Calculated properties

Formula; Symmetry; System; expt.; Functional; Remark; Result
MgSiN2; R3m; -; -; r²SCAN; -; lowest zone-center optical phonon frequency (negative if imaginary) 214.0 cm-1
TaNb3C2N2; No. 6; -; -; GGA-PBE; doubtful: it includes the strain energy of another functional's geometry; formation energy -0.72 eV/atom
hafnium titanium selenide Hf2TiSe6; No. 71; -; -; SevenNet-0 (machine-learned potential); doubtful: it relaxed to a cell whose proportions differ from the given one's by over 8%; average volume per atom 22.8 Å³ per atom
Hf2SSe3; No. 164; P-3m1 ordered phase, 25% dissimilar pairs; Hf2SSe3 (alloy, P-3m1): band gap = 1.35 eV (300 K, optical absorption edge); r²SCAN; -; calculated band gap 0.60 eV
GeSiO4; Cmmm; -; -; DFT-LDA; -; average volume per atom 8.4 Å³ per atom
intermetallic HfWNi2; No. 47; -; -; SevenNet-l3i5 (machine-learned potential); doubtful: it relaxed to a cell whose proportions differ from the given one's by over 8%; formation energy -0.10 eV/atom
intermetallic Ni3Al4; No. 12; -; -; GGA-PBE; -; density of states N(E) averaged over approximately EF ± 0.2 eV 0.500 states/eV per atom
MoGeO4; I-4m2; at 6 GPa; -; SevenNet-0+D3(BJ) (machine-learned potential); -; average volume per atom 11.7 Å³ per atom
tungsten molybdenum oxide WMoO4; No. 65; -; -; PET-OMAD-S (machine-learned potential); -; incompressibility 277 GPa
CaSrZr2O6; P4/mmm; -; -; rigid-ion Morse (force field); -; lowest zone-center optical phonon frequency (negative if imaginary) -84.71 cm-1
K2TaSbO6; Fm-3m; -; -; AM05; without LO-TO splitting; highest Γ-point phonon frequency 855 cm-1
scandium carbide Sc4C3; No. 166; -; -; PET-MAD-S 1.6 (machine-learned potential); without LO-TO splitting; highest Γ-point phonon frequency 613 cm-1
InAlPSb; Pmm2; at 2 GPa; -; GGA-PBEsol; -; density of states N(E) averaged over approximately EF ± 0.2 eV 0.361 states/eV per atom
SiZrO4; P-4m2; -; SiZrO4 (I41/amd): volume = 10.94 Å³/atom (diffraction); GGA-PBEsol; -; average volume per atom 10.0 Å³ per atom
intermetallic Au2CuInSn4; No. 10; -; -; LAK; doubtful: it includes the strain energy of another functional's geometry; formation energy 0.09 eV/atom
europium zinc germanide EuZnGe; No. 71; -; -; LDA (VWN); -; calculated band gap 0.00 eV